Computed values

- triclinic Br1 Cl3 Fr1 [#1]: r²SCAN0 calculated largest energy gap near the Fermi level 4.620 eV, calculated electronic gap between occupied and empty levels 4.620 eV
- PtTeSe4, neutral Se vacancy (next to 1 Pt and 2 Te) in a sheet, 36-atom cell: HSEsol calculated largest energy gap near the Fermi level 1.064 eV, calculated electronic gap between occupied and empty levels 1.064 eV
- InGaAl2N4 [P-42c], Ge substituting for In, 1 in 4: hybrid DFT (HSE06) calculated largest energy gap near the Fermi level 3.151 eV, calculated electronic gap between occupied and empty levels 0.000 eV
- KIO3 [R3c], Ca substituting for K, 1 in 8: DFT (r2SCAN) calculated largest energy gap near the Fermi level 3.134 eV, calculated electronic gap between occupied and empty levels 0.000 eV [lab value: undoped KIO3 (P1): optical gap 4.02 eV (single crystal, 298 K, optical absorption edge)]
- Se6 Ta1 Ti1 Zr1, Cd_Ti in a sheet, 1 in every 4 substituted: DFT (r2SCAN) calculated largest energy gap near the Fermi level 0.386 eV, calculated electronic gap between occupied and empty levels 0.000 eV
- InGaZnO4 [R3m], Pt substituting for Zn, 1 in 4: PBE0 calculated largest energy gap near the Fermi level 1.984 eV, calculated electronic gap between occupied and empty levels 1.984 eV [lab value: undoped InGaZnO4 (R-3m): band gap 3.5 eV (single crystal)]
- H2 O6 P2 Zr1, N_O in a sheet, 1 in every 18 substituted: hybrid DFT (HSE06) (remark: doubtful) calculated largest energy gap near the Fermi level 2.733 eV
- triclinic O11 Sr4 Zr4 [#1]: GW (G₀W₀@r²SCAN) calculated largest energy gap near the Fermi level 2.433 eV, calculated electronic gap between occupied and empty levels 1.871 eV
- orthorhombic Ca2 Ga2 O5 [#46], Br_O (6-fold site), 1 in every 20 substituted: optPBE-vdW calculated largest energy gap near the Fermi level 2.109 eV, calculated electronic gap between occupied and empty levels 0.000 eV
- trigonal Cd1 Cl6 Cr1 Rb1 [#149], Mn_Cr, 1 in every 6 substituted: HISS calculated largest energy gap near the Fermi level 2.608 eV, calculated electronic gap between occupied and empty levels 2.608 eV, total magnetization of the cell 19 μB, largest single-site spin moment (m_max) 3.888 μB
- LaB3O6 [C2/c]: DFT (r2SCAN) calculated largest energy gap near the Fermi level 5.434 eV, calculated electronic gap between occupied and empty levels 5.434 eV
- CuInHf2O6 [R3], neutral In vacancy, 40-atom cell: HSE06+D3(BJ) calculated largest energy gap near the Fermi level 1.853 eV, calculated electronic gap between occupied and empty levels 0.713 eV, total magnetization of the cell 3 μB, largest single-site spin moment (m_max) 0.756 μB
- Zn2SnSe4 [I-42m], Sb substituting for Sn, 1 in 5: hybrid DFT (HSE06) calculated largest energy gap near the Fermi level 0.859 eV, calculated electronic gap between occupied and empty levels 0.598 eV, total magnetization of the cell 1 μB, largest single-site spin moment (m_max) 0.146 μB
- triclinic B1 Ga4 In1 P6 [#1]: hybrid DFT (HSE06) calculated largest energy gap near the Fermi level 1.357 eV, calculated electronic gap between occupied and empty levels 1.357 eV
- Zn3GeTe2F6 [C2], neutral O interstitial, 36-atom cell: DFT-PBEsol calculated largest energy gap near the Fermi level 1.707 eV, calculated electronic gap between occupied and empty levels 1.707 eV
- monoclinic Mg1 O4 Si1 Zn1 [#12]: Hartree-Fock calculated largest energy gap near the Fermi level 14.37 eV, calculated electronic gap between occupied and empty levels 14.37 eV
- trigonal Hg1 S2 Se1 Zn2 [#156]: AM05 calculated largest energy gap near the Fermi level 0.582 eV, calculated electronic gap between occupied and empty levels 0.582 eV
- rhombohedral Al3 Cr1 O8 Zn2 [#166], Oᵢ⁰, 28 atoms/cell: DFT (r2SCAN) calculated largest energy gap near the Fermi level 3.215 eV, calculated electronic gap between occupied and empty levels 3.215 eV
- GeSi5 [C2], neutral Ge-on-Si antisite (site 1 of 6), 48-atom cell: r²SCAN0 calculated largest energy gap near the Fermi level 1.873 eV, calculated electronic gap between occupied and empty levels 1.873 eV
- orthorhombic O8 V2 Zn3 [#64], Ge_Zn (site 1 of 2), 1 in every 6 substituted: r²SCAN+D3(BJ) calculated largest energy gap near the Fermi level 1.521 eV, calculated electronic gap between occupied and empty levels 1.301 eV [lab value: undoped O8 V2 Zn3 (Cmce): band gap 2.96 eV (powder, UV-vis absorption edge with integrating sphere)]
- reznitskyite (CaMgVO₄F): M05 calculated largest energy gap near the Fermi level 6.480 eV, calculated electronic gap between occupied and empty levels 6.480 eV
- CaV2O5 [P21/m], Pb substituting for V, 1 in 8: hybrid DFT (HSE06) calculated largest energy gap near the Fermi level 1.469 eV, calculated electronic gap between occupied and empty levels 1.469 eV, total magnetization of the cell 3 μB, largest single-site spin moment (m_max) 0.778 μB
- monoclinic Al1 Ga1 In6 N8 [#8], Va_N⁰ (site 3 of 8), 32 atoms/cell: r²SCAN+D4 calculated largest energy gap near the Fermi level 1.372 eV, calculated electronic gap between occupied and empty levels 0.000 eV
- monoclinic Cd1 O4 Sn3 [#11]: Hartree-Fock+SOC calculated largest energy gap near the Fermi level 5.258 eV, calculated electronic gap between occupied and empty levels 5.258 eV
- rhombohedral Mg3 S2 Se5 Zn4 [#160], As_S (next to 4 Zn), 1 in every 6 substituted: DFT-PBEsol (remark: doubtful: the moment doesn't fit the electron count, so bands are partly filled on this k-mesh) calculated largest energy gap near the Fermi level 1.313 eV, calculated electronic gap between occupied and empty levels 0.000 eV
- M-type GdTaO₄ [#15], K_Ta, 1 in every 8 substituted: hybrid DFT (HSE06) calculated largest energy gap near the Fermi level 3.331 eV, calculated electronic gap between occupied and empty levels 2.126 eV, total magnetization of the cell 52 μB, largest single-site spin moment (m_max) 6.848 μB
- monoclinic Cd6 S1 Se2 Te3 [#8], Va_Cd⁰ (site 6 of 6), 36 atoms/cell: r²SCAN+D4 calculated largest energy gap near the Fermi level 1.053 eV, calculated electronic gap between occupied and empty levels 0.000 eV
- ZnAl2O4 spinel [Fd-3m]: HISS calculated largest energy gap near the Fermi level 7.245 eV, calculated electronic gap between occupied and empty levels 7.245 eV
- LiCa2TcH6 [Fm-3m], Mo substituting for Tc, 1 in 4: TPSSh calculated largest energy gap near the Fermi level 1.716 eV, calculated electronic gap between occupied and empty levels 0.000 eV, total magnetization of the cell 1 μB, largest single-site spin moment (m_max) 0.752 μB
- Sr4As2Te [I41/amd], neutral As vacancy, 28-atom cell: r²SCAN+rVV10 (remark: doubtful) calculated largest energy gap near the Fermi level 0.608 eV
- In2Ga5Sb7 [P1], S substituting for Sb (site 5 of 7), 1 in 14: hybrid DFT (HSE06) calculated largest energy gap near the Fermi level 0.223 eV, calculated electronic gap between occupied and empty levels 0.000 eV
- tetragonal ordered In₀.₅Ga₀.₅P [#115], Te_P (next to 4 In), 1 in every 12 substituted: hybrid DFT (HSE06) calculated largest energy gap near the Fermi level 1.340 eV, calculated electronic gap between occupied and empty levels 0.000 eV [lab value: undoped In0.5Ga0.5P (alloy, F-43m): band gap 1.98 eV]